Simulation summary

| compound | symmetry | system | experiment | method | remark | result |
|---|---|---|---|---|---|---|
| 21R-SiC | No. 160 | uniaxial strain ∥ [0001]: +1.5%, transverse dimensions constant | - | GGA-PBEsol | - | mean NN distance 1.892 Å; smallest first-neighbour distance of carbon 1.891 Å; distance from carbon to the furthest atom in its first coordination sphere 1.916 Å |
| Ga3B3N4P2 | No. 156 | at 3 gigapascals | - | rev-vdW-DF2 | - | unit-cell parameter a 2.795 Å; lattice parameter c 20.00 Å; density 4.413 g/cc; mean NN distance 1.874 Å; smallest first-neighbour distance of nitrogen 1.614 Å; distance from nitrogen to the furthest atom in its first coordination sphere 1.871 Å |
| NaSbBr4 | - | freestanding sheet | - | GGA-PBEsol | doubtful | hole effective mass (harmonic mean over directions) 2.012 m_0 |
| Rb2KAsF6 | No. 225 | - | - | GGA-PBEsol | - | electron effective mass m* 1.28 m_0 |
| CoFe | No. 221 | - | saturation moment per atom 2.35 μB (CsCl type (B2), atomically ordered) | WC | - | magnetic moment per atom 2.22 μB/atom |
| zincblende AlN | - | - | AlN (F-43m): smallest direct gap 5.93 eV (film, spectroscopic ellipsometry) | LDA (VWN) | - | calculated smallest direct gap 4.175 eV |
| HfPtS2Te2 | - | freestanding sheet | - | GGA-PBEsol | doubtful | smallest first-neighbour distance of tellurium 2.641 Å |
| Zn2SiGeN4 | No. 7 | -2% (001) biaxial strain | - | HSE06@PBE | - | calculated smallest direct gap 4.430 eV |
| spinel Mg2SiO4 | - | - | Mg2SiO4 (forsterite): refractive index 1.67 (at 589 nm, single value for birefringent crystal); Mg2SiO4 (forsterite, Pnma): size of the birefringence 0.035 (at 589 nm, gamma minus alpha) | r²SCAN | - | wavenumber of the lowest-lying optical phonon at the Brillouin zone centre (negative if imaginary) 207.3 cm-1; average electronic part of the relative permittivity 2.901; directionally averaged long-wavelength refractive index 1.703; birefringence (n_e − n_o) 0.000 |
| PbSi2C3 | No. 156 | - | - | vdW-DF-C09 | - | calculated smallest direct gap 1.059 eV |
| SnGeSiN4 | No. 6 | - | - | GGA-PBE | - | volume 13.1 Å^3/atom |
| Cd3Zn3SSe5 | No. 156 | - | - | GGA-PBE | - | formation energy from the elements -0.66 eV atom⁻¹ |